TmRuGa3 (Pm-3m): calculated and measured properties

Volume
- experiment: 17.09 Å³/atom (diffraction)
- calculated, r2SCAN: 16.92 Å³/atom